Calculated properties

TiSrO3 (I4/m) / LAK / harmonic mean of the directional hole effective masses: 2.219 mₑ
Zn2GeO4 (R-3), -3% uniaxial strain along [0001] / hybrid DFT (HSE06) / calculated minimum direct band gap: 4.048 eV / elastic strain energy: 6.852 meV atom⁻¹ / tension-positive uniaxial stress: -5.447 GPa [experiment: unstrained Zn2GeO4 (R-3): band gap 4.68 eV]
AuPTe (Cm), +2.4% [010] uniaxial strain / DFT (r2SCAN) (remark: doubtful: it relaxed to a cell whose proportions differ from the given one's by over 8%) / average volume per atom: 24.6 Å³/atom
In2SrO4 (Ama2), (001) in-plane biaxial strain of +1.5% / HSEsol / calculated minimum direct band gap: 2.731 eV [experiment: unstrained In2SrO4 (tunnel structure, Pnma): band gap 3.6 eV]
ZnIrBa2S6 (Fm-3m) / DFT-PBEsol (remark: without LO-TO splitting) / highest optical phonon frequency at Γ: 414 1/cm
SbAl2NAs2 (Imm2) / hybrid DFT (HSE06) / calculated energy band gap: 0.00 eV
ordered Ga0.5Al0.5P0.25As0.75 (P3m1), +2% [0001] uniaxial strain / GFN1-xTB (tight binding) / average volume per atom: 22.9 Å³/atom
IrIn2BiO8 (Cmmm), -1.6% biaxial strain in the (001) plane / DFT (r2SCAN) / longest In–X distance (X = first-shell neighbor): 2.152 Å / ε⊥ (normal to the (001) plane): 1.106 %
Ta3O8 (Pmma) / DFT (r2SCAN) / unit cell dimension a: 16.85 Å / b-axis lattice constant: 3.883 Å / c: 9.034 Å / mass density: 7.537 g/cm3 / mean nearest-neighbor separation: 1.950 Å / smallest first-neighbour distance of oxygen: 1.896 Å [experiment: a = 16.702, b = 3.84, c = 8.929 Å (diffraction, on the paper's own axes)]
SrPbPBr (R3m), +1.5% [1-100] uniaxial strain / DFT (r2SCAN) / calculated energy band gap: 1.68 eV
NbWTa2Se8 (P-6m2) / r²SCAN+D3(BJ) / average volume per atom: 21.8 Å³/atom
AlLuCl6 (C2) / DFT-PBEsol (remark: doubtful) / electron effective mass: 1.30 mₑ
Pd5Ru4 (I4/mmm) / SevenNet-l3i5 (machine-learned potential) / single-crystal elastic constant C44: 79.69 GPa / Hill-averaged Poisson ratio: 0.363 / longitudinal wave velocity of the polycrystalline aggregate: 4.880 km/s / polycrystalline transverse sound velocity: 2.263 km/s / elastic Debye temperature θD: 308.7 K
PdPt3Se8 (R-3m) / rMS-RPBEl / calculated energy band gap: 0.00 eV
NaCs2P (P6_3/mmc) / vdW-DF3-opt2 (remark: without LO-TO splitting) / highest optical phonon frequency at Γ: 176 1/cm
Sb6CrP2O16 (C2) / PBE+U / largest atomic spin magnetic moment: 2.890 μ_B